Simulation summary

We ran HSE06 hybrid DFT on ClFPb (No. 194) (+1% uniaxial strain along [0001], other dimensions held) and found that its calculated VBM–CBM gap is 4.58 eV. In experiments on unstrained ClFPb (P4/nmm), the band gap is 5.2 eV (single crystal, reflection spectroscopy).